Q: What does PET-OMat-S (machine-learned potential) give for Hf$_2$Zr$_2$NbN$_5$ [Cm]?
A: The lowest zone-center optical phonon frequency (negative if imaginary) is 90.97 cm⁻¹.

Q: What does rev-vdW-DF2 give for Al2PSb [R-3m]?
A: The electronic DOS in a window of about ±0.2 eV centered on the Fermi energy is 0.380 states/eV per atom and the average Fermi velocity is 8.491 10⁵ m/s.

Task: estimate the rev-vdW-DF2 result for a sheet of WV2MoO10 (-0.5% biaxial strain in its plane).
Answer: electron affinity 5.70 eV

Q: What does revTPSS give for TiBiFe2O6 [No. 146] ((0001) biaxial strain, ε = +4.5%)?
A: The electronic DOS in a window of about ±0.2 eV centered on the Fermi energy is 0.524 states/eV per atom, the spin polarisation in the vicinity of the Fermi level is -2.98 % and the largest single-site spin moment (m$_{max}$) is 3.685 Bohr magnetons.

When unstrained ZnS (phase not stated) is measured, the electron mass is 0.28 m_e (300 K).
Q: What does PBEsol give for 8H-ZnS (under biaxial strain of +1.2% in the (0001) plane)?
A: The electron effective mass m* is 0.17 m_0.

Experimentally, unstrained Mn3TeO6 (R-3) has a volume of 12.11 Å³/atom (293 K, diffraction).
Task: estimate the PBEsol result for Mn$_3$TeO$_6$ [R-3] (under biaxial strain of -2.25% in the (11-20) plane) (remark: not the ground state).
Answer: V/N 11.8 A^3/atom

Experiment gives unstrained Ni3Fe (Pm-3m) a saturation moment per atom of 1.183 μB (magnetic induction).
Task: estimate the PBEsol result for Ni$_3$Fe [R-3m] (under biaxial strain of +1% in the (0001) plane).
Answer: total magnetic moment per atom 1.09 μB per atom

Task: estimate the PBE result for Rb$_2$Mn$_5$Sb$_4$ [Cmcm].
Answer: total magnetic moment per atom 0.00 μB per atom

Task: estimate the LDA result for HfCrN$_2$ [P-6m2].
Answer: V/N 9.6 A^3/atom

Task: estimate the GFN1-xTB (tight binding) result for InGa$_6$AlN$_8$ [P-42m].
Answer: V/N 13.3 A^3/atom

As measured, CuSnF6 (R-3) has a volume of 13.12 Å³/atom (diffraction).
Task: estimate the CHGNet 0.3.0 (machine-learned potential) result for CuSnF$_6$ [R-3].
Answer: V/N 13.9 A^3/atom

Task: estimate the PBEsol result for Hg$_4$SeS$_3$ [P-43m] (remark: doubtful).
Answer: longitudinal sound velocity v$_l$ (polycrystalline) 3.144 km s⁻¹, speed of sound (shear waves, polycrystal) 1.331 km s⁻¹ and Debye temperature from elastic wave velocities 150.7 K